DFT results

With RPBE, we obtain for a (010)-oriented surface of AlInO3 in Cc, #9 (9.1 Å film) (remark: doubtful: the cells may differ in a second way, such as a distortion that only some of them made, so their differences needn't come from the stated change) an electron affinity (EA) of 4.3 eV.

With PBE+D3(BJ), we obtain for a freestanding sheet of ε-InSe (2 layers) an electron affinity (EA) of 4.6 eV. As measured, InSe (layered, R3m) has an electron affinity of 4.45 eV (few layers).

Calculations on the (001) surface of PbF2 in P41212 (8.0 Å film) with optB86b-vdW yield an electron affinity (EA) of 2.1 eV.

Calculations on a (110)-oriented surface of rocksalt ClLi (5.4 Å film) with HSE06 hybrid DFT yield an electron affinity (EA) of 1.5 eV.

Calculations on a sheet of Sb4S3Te3 in Cm (2 layers) with r2SCAN meta-GGA (remark: doubtful) yield an electron affinity (EA) of 5.3 eV.

Calculations on a (11-20)-oriented surface of AsGa3PSb in P3m1, #156 (8.1 Å film) with HSEsol yield an electron affinity (EA) of 3.9 eV.

With GGA-PBEsol, we obtain for a (11-20)-oriented surface of wurtzite GeSi (3.9 Å film, hydrogen-capped) an electron affinity (EA) of 2.6 eV.

Calculations on a (110)-oriented surface of c-Si (9.6 Å film, hydrogen-capped) with rSCAN yield an electron affinity (EA) of 3.6 eV.

Calculations on a (10-10)-oriented surface of wurtzite OZn in P63mc, #186 (8.4 Å film) with HSE06@PBE yield an electron affinity (EA) of 4.6 eV. Experiment gives the (10-10) surface of OZn (P63mc) an electron affinity of 4.6 eV (single crystal, (10-10) face, sputtered and annealed, extrapolated to time zero after annealing, ARUPS).

With GGA-PBE, we obtain for a (100)-oriented surface of AlGa4P5 in Imm2, #44 (5.8 Å film) an electron affinity (EA) of 4.9 eV.

With DFT-LDA, we obtain for a (010)-oriented surface of O8Ti3Zr in Cmmm, #65 (9.8 Å film) an electron affinity (EA) of 5.8 eV.

Calculations on a (100)-oriented surface of BaO6Ta2 in Pbam, #55 (9.1 Å film) with GGA-PBE yield an electron affinity (EA) of 2.9 eV.

With r2SCAN meta-GGA, we obtain for a (100)-oriented surface of AlAs2In2Sb in Imm2, #44 (4.3 Å film) an electron affinity (EA) of 3.7 eV.

With GGA-PBE, we obtain for a (11-20)-oriented surface of In2NP in P3m1, #156 (5.8 Å film) an electron affinity (EA) of 4.6 eV.

With GGA-PBEsol, we obtain for a (11-20)-oriented surface of C2SiTi in P3m1, #156 (4.9 Å film) an electron affinity (EA) of 3.9 eV.

Calculations on a (001)-oriented surface of KS2Sb in C2/c, #15 (11.9 Å film) with HSE06@PBE yield an electron affinity (EA) of 3.1 eV.

Calculations on a (010)-oriented surface of AlAuS3 in Cc, #9 (11.3 Å film) with GGA-PBEsol yield an electron affinity (EA) of 5.4 eV.

Calculations on a freestanding sheet of Al2GaSSe2 with r2SCAN meta-GGA yield an electron affinity (EA) of 3.8 eV.

With GGA-PBE, we obtain for a (001)-oriented surface of Ruddlesden-Popper Ba2O4Pb (6.7 Å film) an electron affinity (EA) of 2.3 eV.

With GGA-PBE, we obtain for a (11-20)-oriented surface of LaNaO2 in R-3m, #166 (5.4 Å film) an electron affinity (EA) of 1.6 eV.

Calculations on a (010)-oriented surface of GeSc2SeTe3 in Imm2, #44 (5.8 Å film) with GGA-PBEsol yield an electron affinity (EA) of 4.3 eV.

Calculations on a freestanding sheet of SSeSn in P63mc, #186 (3 layers) with LDA+SOC (remark: doubtful) yield an electron affinity (EA) of 6.2 eV.

Calculations on a (11-20)-oriented surface of CdHgSTe in P3m1, #156 (6.5 Å film) with RPBE yield an electron affinity (EA) of 3.6 eV.

Calculations on a (100)-oriented surface of Cs2I6Pd in I4/mmm, #139 (13.3 Å film) with GGA-PBEsol yield an electron affinity (EA) of 5.4 eV.